With r²SCAN, we obtain for the (001) surface of Ag2Cu3 [P4/nmm] (16.4 Å film) an electron work function of 4.24 eV. Calculations on orthorhombic lanthanum yttrium oxide [#62] with LDA yield a calculated largest gap near E_F of 4.662 eV and a calculated energy gap between occupied and unoccupied states of 4.662 eV. With r²SCAN+rVV10, we obtain for the (100) face of tetragonal CrIr₂Rh [#119] (3.8 Å thick film) (remark: doubtful) a net magnetization of 0.68 μB per atom. Calculations on orthorhombic V₄CuNi₃ [#42] with SevenNet-l3i5 (machine-learned potential) yield a ΔE_f of -0.08 eV per atom. With optPBE-vdW, we obtain for the (110) face of orthorhombic HfZn₂Ga₂ [#63] (7.6 Å thick film) (remark: doubtful: it includes the strain energy of another functional's geometry) a surface energy σ of 1.40 J m⁻². Calculations on K2NaRhF6 [Fm-3m] with GGA-PBEsol yield a V/N of 14.6 A^3/atom. In the lab, it shows a volume of 14.62 Å³/atom (diffraction). Calculations on tetragonal Co₂PtPdSi₂ [#115] with GGA-PBEsol yield a V/N of 13.5 A^3/atom. Calculations on the (100) face of monoclinic MgNi₆In₅ [#12] (6.5 Å thick film) with HSE yield a density of states within about 0.2 eV of the Fermi energy of 0.388 states/eV per atom. With GGA-PBEsol, we obtain for rhombohedral TiCuAl₂ [#166] a V/N of 14.9 A^3/atom. Calculations on the (101) face of tetragonal SrZn₂As₂ [#139] (11.5 Å thick film) with MS-PBEl yield an ionization energy of 4.42 eV. Calculations on the (0001) face of rhombohedral MnCo₃ [#166] (9.9 Å thick film) with GGA-PBEsol (remark: doubtful: the cells may be in different spin or electronic states, so their differences needn't come from the stated change) yield a surface energy σ of 3.03 J m⁻². Calculations on the (100) face of orthorhombic Ni₅Ge [#65] (3.5 Å thick film) with GGA-PBEsol yield an electron work function of 4.94 eV. Calculations on the (101̄0) face of hexagonal ZrPtSi [#186] (7.3 Å thick film) with r²SCAN yield a surface energy σ of 2.18 J m⁻². Calculations on the (010) face of monoclinic In₂TiF₆ [#12] (11.3 Å thick film) with GGA-PBEsol yield an EA of 4.63 eV. With HSE, we obtain for a (112̄0)-oriented slab of BaLa₃ (thickness: approx. 11 Å) an electron work function of 2.61 eV. With r²SCAN, we obtain for the (001) face of monoclinic RuSbAs [#14] (11.4 Å thick film) a mean distance to the closest neighbouring atom of 2.490 Å, a film thickness measured between the outermost atomic centers of 10.71 Å and a minimum atomic pair distance r_min of 2.351 Å. Calculations on a Nb(Al) center in Cr3Si-type Mo₃Al (Nb doping level: 25%) with r²SCAN (remark: doubtful: differences from other cells or methods may come from unequal k-meshes, smearings or other settings) yield a density of states within about 0.4 eV of the Fermi energy of 0.519 states/eV per atom. With LDA, we obtain for the (010) face of monoclinic Rb₂CdZn₂S₄ [#12] (3.9 Å thick film) an ionization energy of 4.56 eV. Calculations on MoTe2 [P-6m2] with rVV10 yield a hole effective mass (harmonic mean over directions) of 0.915 mₑ. Calculations on hexagonal Hf₆Sb₂As [#189] with GGA-PBEsol yield a density of states within about 0.2 eV of the Fermi energy of 0.828 states/eV per atom. With LDA, we obtain for an Au(Ag) center (site 2 of 4) in orthorhombic AgAl [#42] (site fraction 1/12) a density of states within about 0.4 eV of the Fermi energy of 0.349 states/eV per atom. Calculations on a V(Si)× center (site 2 of 2) in trigonal Ti₂Si [#157] (simulation box of 27 atoms) with r²SCAN yield an average outward breathing displacement of the defect's nearest neighbours of -0.001 Å and a maximum atomic displacement in the host lattice of 0.223 Å. With HISS, we obtain for the (110) face of tetragonal Ba₄Mg₃Ag [#123] (11.9 Å thick film) a calculated electronic band gap of 0.00 eV. With AM05, we obtain for an As(P) center in rhombohedral InB₄N₄P [#160] (As doping level: 25%) a density of states within about 0.4 eV of the Fermi energy of 0.145 states/eV per atom. With LDA, we obtain for monoclinic Pt₂NiCu₃ [#12] a density of states within about 0.2 eV of the Fermi energy of 0.597 states/eV per atom. Calculations on the (010) face of monoclinic CoAl₂Si₂ [#12] (3.7 Å thick film) with PET-OMat-S (machine-learned potential) yield a surface energy σ of 1.37 J m⁻². Calculations on the (010) face of orthorhombic RbKPt₂O₄ [#38] (4.7 Å thick film) with GGA-PBEsol (remark: doubtful) yield an electron work function of 3.17 eV. With GGA-PBEsol, we obtain for hexagonal Mg₃Y₃CuGe₂ [#189] a Voigt–Reuss–Hill shear modulus of 52.51 GPa, a Hill-averaged Young's modulus of 126.9 GPa, a stiffness matrix element C11 of 132.0 GPa, a stiffness matrix element C12 of 28.86 GPa, a stiffness matrix element C13 of 54.74 GPa and a stiffness matrix element C33 of 113.2 GPa. Calculations on a Cd(Mg) center in rhombohedral MgY₃O [#166] (site fraction 1/7) with HSE yield a density of states within about 0.4 eV of the Fermi energy of 0.437 states/eV per atom. With GGA-PBEsol, we obtain for a Rh(Pt) center (site 3 of 3) in a sheet of Pt₂S₃Se (site fraction 1/12) an electron work function of 6.02 eV. With HSE, we obtain for the (001) face of orthorhombic lead sesquioxide [#62] (5.9 Å thick film) a surface energy σ of 0.24 J m⁻². With PET-OMat-S (machine-learned potential), we obtain for the (010) face of orthorhombic Sc₇Rh₂Se₂ [#44] (21.0 Å thick film) a surface energy σ of 1.61 J m⁻².